DFT results

MgScCuSn in F-43m by HISS => calculated E_gap 0.0 eV
Ag4Zn2InGa in Cmmm by rev-vdW-DF2 => D(E) averaged from about 0.2 eV below to about 0.2 eV above EF 0.291 states/eV per atom
PtPdSi4 in P4/mmm, pressurized to 5 GPa by r²SCAN => volume per atom 16 Å^3/atom
Au3Li in Fmmm by GGA-PBEsol (remark: doubtful: it relaxed to a cell whose proportions differ from the given one's by over 8%) => volume per atom 16 Å^3/atom [measured: Au3Li (Pm-3m): volume 15.68 Å³/atom (diffraction)]
Ga2AlP2As in Imm2 by GGA-PBEsol (remark: doubtful) => electron effective mass m* 0.35 mₑ
AuMnS2 in R-3m by HSE (remark: doubtful: it relaxed to a cell whose proportions differ from the given one's by over 8%) => net magnetization 1.0 μB per atom
HgCN2 in P21/c, uniaxially strained by -2.4% along [001] by rVV10 => frequency of the lowest Γ-point optical mode (negative values denote imaginary frequencies) 29.81 cm⁻¹
YRh2GeAs in I4mm by GGA-PBEsol => ΔEf -0.9 eV/atom